Within PET-OMat-S (machine-learned potential), PbHfO2S (P4/mmm) (at 12 GPa) is found to have a lowest Γ-point phonon frequency excluding acoustic modes (imaginary reported as negative) of -190.9 1/cm. Within GGA-PBE, TaVNi (Amm2) is found to have a max. atomic spin moment ms of 0.000 μB. BaSrZr2O6 (Amm2) (ε_biax = +2% in the (001) plane, all other strains zero) was studied in MACE-MPA-0 (machine-learned potential), where its E_strain equals 12.63 meV/atom and its mean biaxial stress (tension positive) equals 6.359 GPa. When unstrained AlAs (F-43m) is measured, the smallest direct gap is 3.13 eV (Gamma-Gamma). AlAs (biaxially strained by -1.6% in the (110) plane) was studied in GW (G0W0 from PBEsol), where its computed smallest direct gap equals 2.994 eV. Within GGA-PBEsol, TaIr3 (Pm-3m) (keeping the CrIr3 lattice) (remark: without LO-TO splitting) is found to have a highest phonon wavenumber at q = 0 (without LO–TO splitting) of 222 1/cm. Within GGA-PBE, ScCu4In3O8 (C2/m) (biaxially strained by +0.8% in the (001) plane) is found to have an average electron effective mass of 0.51 m_e. Experimentally, unstrained Ba3Sn2As4 (P21/c) has a volume of 32.65 Å³/atom (diffraction). Within PET-MAD-S 1.6+D3(BJ) (machine-learned potential), Ba3Sn2As4 (P21/c) (+3.6% uniaxial strain along [001]) is found to have a volume per atom of 33 Å³ per atom. Within LAK, AlGaSnO5 (P2/m) is found to have an average electron effective mass of 0.31 m_e. Cd3STe2 (Cm) was studied in r²SCAN+rVV10, where its average electron effective mass equals 0.10 m_e. Mg2ZrGeO6 (R3) was studied in GGA-PBE, where its c33 equals 199.8 GPa, its c44 equals 65.15 GPa, its polycrystalline Poisson's ratio ν (Hill average) equals 0.271, its isotropic aggregate VP equals 7.172 km s⁻¹, its S-wave velocity of the polycrystalline material equals 4.023 km s⁻¹ and its Debye temperature derived from elastic moduli equals 596.9 K. Within PBE+D3(BJ), WMoSe4 (P-6m2) (+3% biaxial strain in the (0001) plane) is found to have a lowest Γ-point phonon frequency excluding acoustic modes (imaginary reported as negative) of 26.74 1/cm. Within PBE+U, LiBVO4 (Pnma) is found to have a ΔHf of -2.6 eV/atom. Within GGA-PBEsol, Au3Ag3In2 (Pmm2) is found to have a ΔHf of 0.0 eV/atom. SnSi4C3Ge2 (R3m) (at p = 2 GPa) was studied in WC, where its volume per atom equals 15 Å³ per atom. In5Ga3Se5S3 (Pm) was studied in SevenNet-0+D3(BJ) (machine-learned potential), where its volume per atom equals 27 Å³ per atom. MgCdF4 (Cmmm) (biaxially strained by +1.5% in the (010) plane) was studied in GGA-PBE, where its E_strain equals 3.517 meV/atom and its mean biaxial stress (tension positive) equals 3.142 GPa.